Computed values

EuPd3B (Pm-3m) by HISS => volume 16.4 Å³/atom [experimental value: volume = 14.78 Å³/atom (diffraction)]
ordered Cd0.4Zn0.6S0.6Te0.4 (R3m) by hybrid DFT (HSE06) => calculated smallest direct gap 1.271 eV